When WGeSi (Cmcm) (+2% biaxial strain in the (010) plane) is calculated with DFT (PBE), the strain energy is 14.55 meV atom⁻¹ and the avg. in-plane stress (+ = tension) is 8.210 GPa. We ran RPBE on HfZrO4 (P21) and found that its enthalpy of formation is -3.5 eV per atom. We ran DFT (PBEsol) on orthorhombic CuSeO4 (No. 63) (uniaxially strained by -1.5% along [100]) and found that its mean atomic volume is 12 Å^3/atom. When orthorhombic AlGa5P3As3 (No. 25) is calculated with DFT (PBE) (remark: doubtful), the electron effective mass is 0.09 mₑ. Experimentally, unstrained AlTa3C2 (P63/mmc) has a volume of 13.18 Å³/atom (293 K, diffraction). We ran DFT (PBEsol) on AlTa3C2 MAX phase (+1.5% biaxial strain parallel to (10-10)) and found that its mean atomic volume is 13 Å^3/atom. We ran PET-OMat-S (machine-learned potential) on orthorhombic AlGaIn2Sb4 (No. 42) and found that its G_H is 21.77 GPa, its aggregate Young's modulus Y (VRH) is 55.37 GPa, its frequency of the highest optical mode at Γ in the computed cell is 289.3 cm^-1 and its relative energy E_rel (reference: Pm ordering) is -0.712 meV atom⁻¹. We ran PET-OMAD-S (machine-learned potential) on trigonal AlBN2 (No. 156) and found that its lowest q = 0 optical phonon frequency ν_opt (minus sign if imaginary) is 157.1 cm^-1. We ran r2SCAN meta-GGA on tetragonal ZrHfPb2O6 (No. 123) (remark: doubtful: it includes the strain energy of another functional's geometry) and found that its enthalpy of formation is -2.8 eV per atom. We ran r2SCAN meta-GGA on TiTaFe2 (Fm-3m) (remark: doubtful) and found that its elastic stiffness coefficient c12 is 97.74 GPa, its elastic stiffness coefficient c44 is 82.57 GPa, its highest spin moment of any atom is 1.371 Bohr magnetons, its Poisson's ratio from the Hill-averaged bulk and shear moduli is 0.271, its speed of sound (longitudinal, polycrystalline) is 5.322 km s⁻¹ and its isotropic aggregate V_S is 2.985 km s⁻¹. When a free-standing 2D crystal of HgBr2 is calculated with r2SCAN meta-GGA, the VBM depth below vacuum is 7.3 eV. We ran DFT (PBE) on tetragonal Co6NbAl (No. 123) and found that its DOS near E_F (about ±0.2 eV) is 1.187 states/eV per atom, its spin polarization around the Fermi energy is -28.71 % and its highest spin moment of any atom is 0.768 Bohr magnetons. When tetragonal Mg2SrN2 (No. 99) (uniaxially strained by -1.5% along [100]) is calculated with B3LYP, the calculated band gap is 2.7 eV. When monoclinic Cr2HfP12 (No. 15) is calculated with DFT (PBE), the a-axis lattice constant is 16.43 Å, the b lattice parameter is 5.943 Å, the unit-cell edge length c is 10.88 Å and the β angle of the conventional unit cell is 115.4 °. When a free-standing 2D crystal of ZnCl2 (ε_biax = -1% in plane) is calculated with r2SCAN+D3(BJ), the EA is 2.8 eV. When WC-type HfS is calculated with DFT (PBEsol), the lowest q = 0 optical phonon frequency ν_opt (minus sign if imaginary) is 314.8 cm^-1. When tetragonal Pb4SnGe5 (No. 82) is calculated with LAK, the mean atomic volume is 34 Å^3/atom. In the lab, unstrained La2O2Se (P-3m1) shows a volume of 20.44 Å³/atom (diffraction). When trigonal La2O2Se (No. 164) (uniaxially strained by +2% along [0001]) is calculated with DFT (PBEsol), the mean atomic volume is 20 Å^3/atom. We ran MACE-MPA-0 (machine-learned potential) on RhCo (Pm-3m) and found that its relative energy E_rel (reference: P-6m2 structure) is 126.4 meV atom⁻¹. We ran PBE+D3(BJ) on tetragonal MgLi2Sb (No. 123) and found that its enthalpy of formation is -0.5 eV per atom. We ran WC on trigonal Ga3SbAs2 (No. 156) and found that its mean atomic volume is 25 Å^3/atom. We ran DFT-LDA on monoclinic In3As2Sb (No. 8) (remark: doubtful: it includes the strain energy of another functional's geometry) and found that its energy per atom referenced to the Cm-ordered phase with 50% unlike pairs is 5.440 meV atom⁻¹. We ran DFT (PBE) on rhombohedral Al5GaN6 (No. 146) and found that its enthalpy of formation is -1.3 eV per atom. We ran DFT (PBEsol) on trigonal VSiC2 (No. 156) and found that its mean atomic volume is 11 Å^3/atom. When tetragonal SnGeO2 (No. 129) (-1.5% biaxial strain parallel to (001)) is calculated with rVV10, the strain energy is 4.547 meV atom⁻¹ and the avg. in-plane stress (+ = tension) is -2.908 GPa. We ran DFT (PBEsol) on rhombohedral Sn5GeSi4 (No. 160) (+2% biaxial strain parallel to (11-20)) and found that its mean atomic volume is 28 Å^3/atom. We ran DFT (PBEsol) on monoclinic Sn2InAu9 (No. 3) (+3.6% biaxial strain parallel to (001)) and found that its mean atomic volume is 19 Å^3/atom. When trigonal Mo4S5Se3 (No. 156) (+2% biaxial strain parallel to (0001)) is calculated with rev-vdW-DF2, the mean atomic volume is 19 Å^3/atom. We ran rigid-ion Morse (force field) on Zn2SnGeO6 (R3) (at 4 GPa) and found that its mean atomic volume is 10 Å^3/atom. We ran rev-vdW-DF2 on Mo2SSe3 (P-3m1) (P-3m1 order with 20% unlike pairs) (remark: doubtful: it includes the strain energy of another functional's geometry) and found that its enthalpy of formation is -0.7 eV per atom. As measured, LiCl (Fm-3m) has a volume of 17.00 Å³/atom (diffraction). We ran RPBE+D3 on hexagonal LiCl (No. 194) and found that its mean atomic volume is 17 Å^3/atom. When trigonal Al2GaN3 (No. 164) (+3.6% biaxial strain parallel to (10-10)) is calculated with DFT (PBEsol), the static dielectric constant κ is 51. We ran SevenNet-l3i5 (machine-learned potential) on tetragonal SnZrMg2O6 (No. 123) and found that its G_H is 62.75 GPa, its aggregate Young's modulus Y (VRH) is 166.3 GPa, its elastic stiffness coefficient c11 is 241.9 GPa, its elastic stiffness coefficient c12 is 160.0 GPa, its elastic stiffness coefficient c13 is 84.85 GPa and its elastic stiffness coefficient c33 is 286.4 GPa.